Calculated properties

Within r²SCAN, SnGeSi (space group Imm2, #44) is found to have a heat of formation of 0.11 eV/atom.

Within PBE, Ti2VGeSi5 (space group I4mm, #107) is found to have a heat of formation of -0.33 eV/atom.

MgHg2O3 (space group Cmc21) was studied in MACE-MPA-0 (machine-learned potential), where its heat of formation equals -1.15 eV/atom.

Within PBE+U, Mn4SiO7 (space group P63, #173) is found to have a heat of formation of -2.32 eV/atom.

Within PBE+D3(BJ), Zn5MgO6 (space group R3, #146) (remark: doubtful: it includes the strain energy of another functional's geometry) is found to have a heat of formation of -1.64 eV/atom.

CoRuSi4 (space group R-3m, #166) was studied in SCAN (remark: doubtful: it includes the strain energy of another functional's geometry), where its heat of formation equals -0.35 eV/atom.

Within PBEsol, LaCN (space group C2/m, #12) (remark: doubtful: the cell isn't fully relaxed) is found to have a heat of formation of -0.48 eV/atom.

Ga3NPAs (space group P3m1, #156) was studied in MACE-MPA-0 (machine-learned potential), where its heat of formation equals -0.20 eV/atom.

Within PBEsol, ZrHfGe2O8 (space group I-4, #82) (remark: doubtful: it includes the strain energy of another functional's geometry) is found to have a heat of formation of -2.65 eV/atom.

Within PBEsol, Hg3S2Se (space group Cc, #9) is found to have a heat of formation of -0.20 eV/atom.

Co6NbGe4Si2 (space group P-6m2, #187) was studied in vdW-DF-cx, where its heat of formation equals -0.37 eV/atom.

CdHgSeTe (space group R3m, #160) was studied in PBE+D3, where its heat of formation equals -0.21 eV/atom.

Within r²SCAN, Al5BP6 (space group Cm) is found to have a heat of formation of -0.60 eV/atom.

Within LDA, SbB2N3 (space group P63/mmc, #194) (remark: doubtful: it includes the strain energy of another functional's geometry) is found to have a heat of formation of 1.12 eV/atom.

Within WC, GaInS3 (space group C2/m, #12) (remark: doubtful: it includes the strain energy of another functional's geometry) is found to have a heat of formation of -0.54 eV/atom.

PbSi3C3Sn (space group P3m1, #156) was studied in PBE, where its heat of formation equals 0.41 eV/atom.

TiHfGe2O8 (space group I-4m2, #119) was studied in LDA (remark: doubtful: it includes the strain energy of another functional's geometry), where its heat of formation equals -2.71 eV/atom.

CuInO2 (space group P4mm) was studied in SevenNet-l3i5 (machine-learned potential) (remark: doubtful: it includes the strain energy of another functional's geometry), where its heat of formation equals -0.73 eV/atom.

PdGaMn6N2 (space group Fm-3m, #225) was studied in PET-OMat-S (machine-learned potential), where its heat of formation equals -0.31 eV/atom.

Hf2ZrS4Se2 (space group P3m1, #156) was studied in PET-OMat-S+D3(BJ) (machine-learned potential), where its heat of formation equals -1.58 eV/atom.

As measured, CdSb (Pbca) has a formation enthalpy of -14.4 kJ/mol (298 K). Within r²SCAN, CdSb (space group Pmmm) (remark: doubtful: it includes the strain energy of another functional's geometry) is found to have a heat of formation of 0.14 eV/atom.

ordered Hf0.25Ti0.75O2 (space group P-4m2, #115) was studied in PBEsol (remark: doubtful: it includes the strain energy of another functional's geometry), where its heat of formation equals -3.16 eV/atom.

Within PBE, Ga3InSc2N6 (space group Cm, #8) is found to have a heat of formation of -0.52 eV/atom.

Within RPBE, ordered Sc0.5In0.5N (space group Cm, #8) is found to have a heat of formation of -0.83 eV/atom.

When TiN (Fm-3m) is measured, the formation enthalpy is -338 kJ/mol, or -1.75 eV/atom (cubic, 298 K). rock-salt titanium mononitride (space group Fm-3m, #225) was studied in PBEsol, where its heat of formation equals -1.96 eV/atom.

Within r²SCAN, PbHfSiGeO8 (space group Imm2, #44) (remark: doubtful: it includes the strain energy of another functional's geometry) is found to have a heat of formation of -2.27 eV/atom.

Within PBE, IrH3 (space group R-3c, #167) is found to have a heat of formation of 0.17 eV/atom.

In the lab, YAl2 (Fd-3m) shows a formation enthalpy of -160.4 kJ/mol (Calvet calorimetry). Within LDA, cubic Laves phase yttrium dialuminide is found to have a heat of formation of -0.59 eV/atom.

Al2InYN4 (space group R3m, #160) was studied in PET-OMAD-S+D3(BJ) (machine-learned potential), where its heat of formation equals -1.04 eV/atom.

AlSrGeH (space group P3m1, #156) was studied in r²SCAN, where its heat of formation equals -0.62 eV/atom.

RhRu3N (space group Pm-3m, #221) was studied in PBE, where its heat of formation equals 0.29 eV/atom.

NiAgPt2Si4 (space group Pm, #6) was studied in PBEsol (remark: doubtful: it includes the strain energy of another functional's geometry), where its heat of formation equals -0.42 eV/atom.